Bi1 Sb1 Sn1 Te4, sheet, in-plane uniaxial ε = +1%, ⊥ shortest lattice translation by DFT (LDA) → electron affinity 4.70 eV
ordered Ga0.25Al0.75N [Cm, monoclinic], ordered Cm structure with 46% unlike-atom pairs by PET-MAD-S 1.6 (machine-learned potential) → volume 10.7 Å³ per atom
W2PtAl5 [P4/mmm] by PW91 → density of states within about 0.2 eV of the Fermi level 0.520 states/eV per atom
Sn2Si3Ge5 [Imm2], +2% biaxial strain in the (001) plane by PET-OMAD-S (machine-learned potential) → volume 24.3 Å³ per atom
Cd1 Se1 [P63/mmc, hexagonal] by revPBE+D3(BJ) → bulk modulus 69 GPa; vs experimental value: Cd1 Se1 (P63mc): bulk modulus = 53 GPa
Al7 Ni1 Pt2 Ru4 [P4mm, tetragonal], -2.4% uniaxial deformation along [110] by MACE-MPA-0 (machine-learned potential) → energy relative to the unstrained cell 6.399 meV/atom, uniaxial stress, positive in tension -6.248 GPa
Ni1 Pd1 [R-3m, rhombohedral], biaxial ε_∥ = -2%, (0001) plane by MACE-MPA-0 (machine-learned potential) → volume 13.0 Å³ per atom
Bi2 O9 Sr1 Ta2 [I4/mmm, tetragonal], biaxial ε_∥ = -3%, (001) plane by DFT (r2SCAN) → theoretical smallest direct gap 2.836 eV; vs experimental value: unstrained Bi2 O9 Sr1 Ta2 (Cmc21): band gap = 3.94 eV (photoconductivity)
Hf1 Nb1 O4 [P-4m2, tetragonal] by DFT (PBEsol) → density of states within about 0.2 eV of the Fermi level 0.641 states/eV per atom
KRbCu2O3 [R-3m], at 3 GPa by DFT (PBE) → volume 21.5 Å³ per atom
Ge1 S3 Se1 Ti1 [P3m1, trigonal] by PBE+D3(BJ) → density 4.178 g/cm³, mean distance to the nearest neighbour 2.433 Å, lattice constant a 3.416 Å, lattice constant c 11.63 Å, mean distance from the Ti site to its 6 nearest neighbours 2.479 Å
F6 Fe1 Li1 Rb2 [P-3m1, trigonal] by PBE+U → volume 16.3 Å³ per atom; vs experimental value: F6 Fe1 Li1 Rb2 (R-3m): volume = 14.37 Å³/atom (diffraction)
ordered Hf0.25Ti0.75N [P4/mmm, tetragonal], under biaxial strain of +1% in the (001) plane, other dimensions fixed by DFT (PBE) → density of states within about 0.2 eV of the Fermi level 0.436 states/eV per atom, energy relative to the unstrained cell 4.029 meV/atom, mean in-plane stress, positive in tension 6.472 GPa
Ti2SeTe3 [P21/m] by rev-vdW-DF2 → density of states within about 0.4 eV of the Fermi level 0.531 states/eV per atom
Mo1 O3, sheet by hybrid DFT (HSE06) → theoretical smallest direct gap 4.208 eV
Ba1 O6 Sr1 Zr2 [Pmm2, orthorhombic] by DFT (PBEsol) → electron effective mass 0.57 electron masses
O6 Pb2 Sn1 Zr1 [P4mm, tetragonal] by rSCAN → formation energy -2.24 eV per atom
Y2ScAlO6 [P-6m2] by SevenNet-0 (machine-learned potential) → shear modulus (Hill average) 66.00 GPa, Young's modulus (Hill average) 174.0 GPa, elastic constant C11 230.8 GPa, elastic constant C12 126.0 GPa, elastic constant C13 121.7 GPa, elastic constant C33 234.7 GPa
NaBiO3 [R3c] by MACE-MPA-0 (machine-learned potential) → shear modulus (Hill average) 43.51 GPa, Young's modulus (Hill average) 111.7 GPa, elastic constant C11 153.0 GPa, elastic constant C12 63.08 GPa, elastic constant C13 59.08 GPa, elastic constant C33 114.4 GPa
Ba1 Ge1 Ti1 [P4/nmm, tetragonal], under biaxial strain of +1.6% in the (001) plane, other dimensions fixed by SevenNet-l3i5 (machine-learned potential) → energy relative to the unstrained cell 2.192 meV/atom, mean in-plane stress, positive in tension 0.662 GPa
Mo1 S2 Se2 W1 [P3m1, trigonal] by r2SCAN+D3(BJ) → volume 19.1 Å³ per atom
Fe1 Mn1 Pd6 [P4/mmm, tetragonal] by DFT (LDA) → theoretical band gap 0.00 eV
C4 Ge1 Pb5 [R3m, rhombohedral] by PBE+rVV10L (remark: doubtful: it includes the strain energy of another functional's geometry) → formation energy 1.29 eV per atom
Ge2Sn [P3m1] by MACE-MPA-0 (machine-learned potential) → volume 27.1 Å³ per atom
ordered Hf0.5Zr0.5O2 [P-4m2, tetragonal] by GW (G0W0 from PBE) → theoretical smallest direct gap 5.985 eV
ordered Mo0.25W0.75S2 [Imm2, orthorhombic], biaxial ε_∥ = -1%, (010) plane by PBE+D3(BJ) → lattice constant a 3.121 Å, lattice constant b 24.31 Å, lattice constant c 5.406 Å, density 7.319 g/cm³, mean distance to the nearest neighbour 2.398 Å, shortest distance from Mo to its first shell of neighbours 2.395 Å
SnSSe [C2/m] by PBE+D3(BJ) → lattice constant a 13.46 Å, lattice constant b 3.752 Å, lattice constant c 6.480 Å, density 5.279 g/cm³, mean distance to the nearest neighbour 2.632 Å, β of the conventional cell 118.0 °
S [P3221, trigonal], 1.5 GPa by revPBE+D3 → electron effective mass 1.01 electron masses
Co2 Ni1 Si6 [Immm, orthorhombic], +1% uniaxial deformation along [001] by MACE-MPA-0 (machine-learned potential) → volume 13.1 Å³ per atom
ordered W0.2Mo0.8 [I4/m, tetragonal] by EAM (force field) → volume 15.7 Å³ per atom
Bi1 Sb3 Te6 [R3m, rhombohedral], biaxial ε_∥ = +3%, (010) plane by DFT (LDA) → theoretical band gap 0.00 eV; vs experimental value: unstrained Bi1 Sb3 Te6 (alloy, R-3m): band gap = 0.17 eV (FTIR absorption edge)
I1 Mg1 S2 Sc1 [I-4m2, tetragonal], biaxial ε_∥ = -1.5%, (001) plane by PBE0 → theoretical band gap 3.89 eV